At the PBE+D3(BJ) level, InAs in P4/nmm shows an average volume per atom of 23.4 Å^3/atom. As measured, InAs (F-43m) has a volume of 27.79 Å³/atom (diffraction).
According to RPBE, trigonal Y2CdSe4 in P3m1 (P3m1 atomic arrangement with 50% mixed pairs) (remark: doubtful: it includes the strain energy of another functional's geometry) has an energy relative to the ordered P-6m2 structure of 45.97 meV per atom.
According to DFT-r2SCAN, orthorhombic In3Al3P3Sb2As in Pmm2 has an average volume per atom of 26.1 Å^3/atom.
At the DFT-PBE level, δ-NbN (using the ZrN cell parameters) shows a density of states within about 0.2 eV of the Fermi energy of 0.600 states/eV per atom.
According to DFT-PBE, orthorhombic HfTi2VSi4 in Pmm2 has an average volume per atom of 15.3 Å^3/atom.
At the PBE0 level, monoclinic CuSb4AlTe8 in C2/m shows a computed minimum vertical band gap of 0.164 eV.
At the LAK level, 2H-SiC in P63mc (initialized in the wurtzite phase) (remark: doubtful: it includes the strain energy of another functional's geometry) shows a ΔE (vs. R3m phase) of 4.51 meV per atom.
According to DFT-PBEsol, delta-HfN (biaxially strained by +2.4% in the (001) plane) has a calculated density of 13.58 g/cm³, a ⟨d_NN⟩ of 2.226 Å, a smallest first-neighbour distance of nitrogen of 2.226 Å, a distance from N to its farthest first-shell neighbor of 2.299 Å and a (001) out-of-plane strain of -0.849 %. In experiments on unstrained HfN (cubic, Fm-3m), the density is 13.94 g/cm³ (theoretical density).
At the DFT-PBEsol level, monoclinic Sc2Ga2AlN5 in C2/m shows a computed minimum vertical band gap of 1.508 eV.
According to DFT-r2SCAN, MnCoPt3Ni3 in P-4m2 (-1.5% biaxial strain in the (001) plane) has a density of states within about 0.2 eV of the Fermi energy of 1.169 states/eV per atom, a spin polarization near E_F of 15.55 % and a maximum local spin moment of 3.580 μ_B.
According to DFT-PBEsol, a sheet of TiSSe has an a of 3.407 Å, a ⟨d_NN⟩ of 2.441 Å and a separation of the outermost nuclei along the surface normal of 2.975 Å.
According to PET-MAD-S 1.6 (machine-learned potential), CoCdB2 in Amm2 (at 7.5 GPa) has an average volume per atom of 10.3 Å^3/atom.